Simulation summary

When monoclinic Ce2 Li1 O6 Ru1 in C2/m is calculated with BLYP+SOC, the calculated bandgap energy is 0.00 eV.
When tetragonal C4H8I4Sn in P-42_1c (+0.5% biaxial strain in the (110) plane) is calculated with LDA, the calculated bandgap energy is 2.94 eV.
We ran HSE06 on Fe4As5O13 in P-1 (remark: not the ground state; doubtful: the result may owe much to the strain of another method's geometry) and found that its calculated bandgap energy is 0.87 eV.
When orthorhombic In1 Pt1 Sr1 in Pnma is calculated with r²SCAN, the calculated bandgap energy is 0.00 eV.
We ran MS0 on 2H-Si (+0.75% shear strain between [0001] and [1-100]) and found that its calculated bandgap energy is 1.07 eV. As measured, unstrained Si (4-layer polytype, P63/mmc) has a band gap of 1.2 eV (optical transmission).
When monoclinic S4 Sr1 in C2/c is calculated with HSE06, the calculated bandgap energy is 0.00 eV.
When hexagonal Ag1 Ga3 Pd1 Rh1 Y3 in P-6 is calculated with rev-vdW-DF2, the calculated bandgap energy is 0.00 eV.
We ran OFR2 on orthorhombic Cu1 O6 V2 in Amm2 and found that its calculated bandgap energy is 0.83 eV.
When monoclinic Pb2 S1 Sn1 Te2 in C2/m (Immm order) is calculated with MS1, the calculated bandgap energy is 0.34 eV.
We ran WC on trigonal Ag1 Au1 In2 Ni1 in P3m1 and found that its calculated bandgap energy is 0.00 eV.
We ran LDA on SnGe2SeTe2 in Cm (-0.75% uniaxial strain along [010]) and found that its calculated bandgap energy is 0.19 eV.
When B3Al4As6Sb in Imm2 is calculated with HSE06, the calculated bandgap energy is 0.69 eV.